According to PBE, W<sub>3</sub>GeSi<sub>5</sub> in Imm2 (ε<sub>biax</sub> = -1.6% in the (001) plane) has a calculated band gap E<sub>g</sub> of 0.00 eV. At the PBE level, Hg<sub>2</sub>Nb<sub>2</sub>O<sub>7</sub> pyrochlore shows a lowest optical-branch frequency at the BZ center (negative for an imaginary mode) of -76.78 cm⁻¹. At the PET-OMat-S (machine-learned potential) level, CsCl-type RbCl (ε<sub>biax</sub> = +0.5% in the (110) plane) shows a volume per atom of 32.3 A^3/atom. When unstrained RbCl (Fm-3m) is measured, the volume is 35.60 Å³/atom (diffraction). At the PBE level, ScAlO3 in R32 (-1% biaxial strain in the (0001) plane) shows a unit-cell parameter a of 5.060 Å, a lattice constant c of 13.81 Å, a volumetric mass density of 3.901 g cm⁻³, a nearest-neighbor distance averaged over all atoms of 1.963 Å, a shortest O–X distance (X in the first shell) of 1.913 Å and a largest O–ligand distance in the first coordination shell of 2.019 Å. Experiment gives unstrained ScAlO3 (perovskite, Pnma) a density of 4.28 g/cm³. According to PBE+D3(BJ), HfSn<sub>3</sub>Se<sub>8</sub> in P-4m2 (at 4 GPa) has a volume per atom of 24.2 A^3/atom. At the PBE+D3 level, Na<sub>2</sub>Te<sub>3</sub> in Cmce (remark: doubtful: it relaxed to a cell whose proportions differ from the given one's by over 8%) shows a hole eff. mass (directional harmonic avg.) of 0.413 m_0. At the PET-OMat-S (machine-learned potential) level, ZrTa<sub>4</sub>C<sub>5</sub> in C2/m (ε<sub>biax</sub> = -2.4% in the (001) plane) shows a strain energy E<sub>s</sub> of 26.88 meV per atom and a half-trace of the in-plane stress tensor (compression negative) of -16.09 GPa. At the PBEsol level, PtPdNi2Ge4 in Pm shows a volume per atom of 14.7 A^3/atom. According to r2SCAN, a sheet of Sb<sub>4</sub>S<sub>3</sub>Te<sub>3</sub> has a CBM depth below vacuum of 4.83 eV. According to rev-vdW-DF2, InBN<sub>2</sub> in P-62m (remark: doubtful) has a hole eff. mass (directional harmonic avg.) of 0.697 m_0. At the PET-MAD-S 1.6 (machine-learned potential) level, PtPd<sub>3</sub>Ge<sub>2</sub>Si<sub>2</sub> in Pm shows a K<sub>0</sub> of 141 GPa. At the SevenNet-0 (machine-learned potential) level, hcp Sn in P63/mmc (at 1.5 GPa) shows a volume per atom of 27.1 A^3/atom. Measurements on Sn (I41/amd) at ambient pressure find a volume of 27.06 Å³/atom (298 K, diffraction).